EuLu2Se4 (Pnma): theory against experiment

Band gap
- calculated, r2SCAN+rVV10: 0.19 eV
- calculated, HSE06: 1.74 eV
- lab: 1.7 eV (optical)

Density
- calculated, r2SCAN+rVV10: 7.53 g/cm³
- lab: 7.17 g/cm³ (CaFe2O4 type, X-ray density)